Calculated properties

formula	symmetry	case	theory	V/N [A^3/atom]	expt.
YPb	Pm-3m	-	GGA-PBE	29.0	-
Lu2MgSnO6	R3	-	r2SCANh	12.2	-
La3Rh9Ga2Ge4	P-62m, no. 189	-	r²SCAN	17.5	-
Ti2PBr2	R-3m, no. 166	-	r2SCAN+D3	20.5	-
BaPuF6	C2, no. 5	-	r²SCAN	14.6	-
Cs2PdSb2	Cmcm	-	r²SCAN	40.0	-
AcCuO3	Pm-3m, no. 221	-	r²SCAN	12.0	-
Fe4SiP3	Pm	no spin	r²SCAN	11.0	-
Cs7Fe4As4Cl5	P4/mmm, no. 123	-	r²SCAN	29.7	-
CaFeO(BO3)	Cm, no. 8	-	r²SCAN	11.1	-
CsBa2Nb3O10	P4/mmm	-	GGA-PBE	16.0	volume = 15.40 Å³/atom (diffraction)
Cr3GeC	Pm-3m, no. 221	-	r²SCAN	12.6	-